First-principles data

Compound & Space group & Case & Method & Result & lab value \\
\hline
cubic Mo$_{5}$O$_{12}$ & P2$_{1}$3 & - & r²SCAN+U & incompressibility 54 GPa & - \\
monoclinic Ag$_{17}$Bi & C2/m & - & DFT-r2SCAN & ΔH$_{f}$ 0.0 eV per atom & - \\
cubic NiAlSi & F$\bar{4}$3m & (110) surface plane, without spin polarization & DFT-r2SCAN & work function Φ 4.8 eV & - \\
rhombohedral BiAs$_{3}$O$_{6}$ & R$\bar{3}$m & point defect $\mathrm{Ge_{As}}$ & derived from HSE06, and from the study of a defect (r²SCAN+rVV10, against HSE06's band edges) & ΔE between dopant acceptor level E$_{A}$ and nearest band edge 2.00 eV & - \\
Pb16Zr3Ti12TeO48 & I4mm & - & r²SCANh & ΔH$_{f}$ -2.5 eV per atom & - \\
hexagonal Zr$_{36}$WAl$_{17}$C$_{18}$ & P$\bar{6}$m2 & - & DFT-PBEsol & volumetric mass density 5.66 g cm⁻³; energy relative to competing phases 52 meV per atom; density of states at the Fermi level 0.41 per eV per atom & - \\
R-niobium pentoxide & - & - & rev-vdW-DF2 & atomic volume 14 Å^3/atom & volume = 14.64 Å³/atom (diffraction) \\
tetragonal lithium calcium germanate & I$\bar{4}$2m & - & DFT-r2SCAN & incompressibility 93 GPa & - \\
KBiTe2 & R-3m & (10-11) surface & r²SCAN+rVV10 & surface energy γ 0.4 J m-2 & - \\
rhombohedral LiMg$_{2}$AlTeSe$_{2}$S & R$\bar{3}$m & - & DFT-r2SCAN & atomic volume 23 Å^3/atom & - \\
orthorhombic W$_{3}$Mo$_{2}$O$_{15}$ & Pnma & - & r²SCAN+rVV10 & atomic volume 13 Å^3/atom & - \\
orthorhombic Th$_{3}$Os$_{4}$Si$_{4}$ & Immm & - & DFT-r2SCAN & G 59 GPa; Young's modulus E 159 GPa & - \\
tetragonal RuIn$_{2}$Sn & P4$_{2}$/mnm & - & DFT-r2SCAN & net magnetization 0.0 μ_B/atom & - \\
Sc11Tl2B20 & P-6m2 & - & DFT-r2SCAN & mean specific surface energy of the Wulff polyhedron 0.88 J m-2; relative area of the most exposed facet family in the Wulff construction 77 %; flatness of the Wulff construction 6.35; Wulff shape elongation 1; energy of formation of a 5 nm nanocrystal -0.683 eV per atom & - \\
monoclinic Pb$_{2}$Ge(SeO$_{3}$)$_{4}$ & P2$_{1}$/c & point defect $\mathrm{F_{O}}$ & the study of a defect in HSE06 (on r²SCAN's structures) & defect acceptor ionization energy E$_{A}$ − E$_{V}$ calculated with HSE06 3.03 eV; ionisation energy of the defect's deepest level with respect to the nearer band edge (HSE06) 1.82 eV; dopant donor ionisation energy from the conduction-band edge calculated with HSE06 1.82 eV & - \\
MnP2O7 & P-1 & - & r²SCAN+U & atomic volume 12 Å^3/atom & - \\